Computed values

* Mg7Hg8AlO16 [C2/m, monoclinic]: r2SCANh formation enthalpy -1.7 eV per atom
* NbGe [Pnma, orthorhombic]: r2SCAN formation enthalpy -0.3 eV per atom
* Cu6FeTiSe8 [P-42m, tetragonal]: r2SCAN formation enthalpy -0.5 eV per atom
* α-Cu(IO3)2: r2SCAN+U+rVV10 formation enthalpy -0.5 eV per atom; vs measured: Cu(IO3)2 (phase not stated): formation enthalpy -389.5 kJ/mol, or -0.4485 eV/atom (298 K)
* Ti3V2Mn3 [Immm, orthorhombic]: r2SCAN formation enthalpy -0.1 eV per atom
* matlockite-type BiOI: HSE06+D3 formation enthalpy -1.0 eV per atom
* L12 Pt3Al, no spin: r2SCAN formation enthalpy -0.7 eV per atom; vs measured: Pt3Al (P4/mbm): formation enthalpy -280 kJ/mol (quoted from the de Boer 1988 and Pretorius 1991 compilations)
* orthorhombic BaSi2: HSE06 formation enthalpy -0.4 eV per atom; vs measured: formation enthalpy -36.6 kcal/mol, or -0.529 eV/atom (298 K)
* Y2CSe [R-3m, rhombohedral]: HSE06 formation enthalpy -1.3 eV per atom
* SrSnN2 [Pna21, orthorhombic]: HSE06 formation enthalpy -0.3 eV per atom
* rock-salt ScN [Fm-3m]: r2SCAN+rVV10 formation enthalpy -2.3 eV per atom; vs measured: formation enthalpy -285 kJ/mol (298 K)
* Hf5Si4 [P41212, tetragonal]: SCAN formation enthalpy -0.8 eV per atom
* AgCuHgGeTe4 [I-4, tetragonal]: r2SCAN+rVV10 formation enthalpy -0.1 eV per atom
* SrCu6Si2 [P4/mmm, tetragonal]: r2SCAN formation enthalpy -0.2 eV per atom
* Sc3MoN4 [I-43m]: HSEsol formation enthalpy -1.8 eV per atom
* AgHg2AlTe4 [I-42m, tetragonal]: r2SCAN+rVV10 formation enthalpy -0.3 eV per atom
* Au8Ga [Immm, orthorhombic]: r2SCAN formation enthalpy 0.0 eV per atom
* NaNb3O8 [P21/m]: r2SCAN formation enthalpy -2.7 eV per atom
* Sm2B4O9 [P-1, triclinic]: r2SCAN formation enthalpy -3.1 eV per atom
* La2Ni3IrGe4 [P4mm]: r2SCAN formation enthalpy -0.7 eV per atom
* Sc3Hf2N4 [C2/m, monoclinic]: r2SCAN formation enthalpy -1.9 eV per atom
* Li7MnTa8O24 [C2/m, monoclinic]: r2SCAN formation enthalpy -2.8 eV per atom
* Cu24CoSn4W3S32 [I-42m, tetragonal]: r2SCAN formation enthalpy -0.4 eV per atom
* Zr6CoSb2 [P-62m, hexagonal]: r2SCAN formation enthalpy -0.6 eV per atom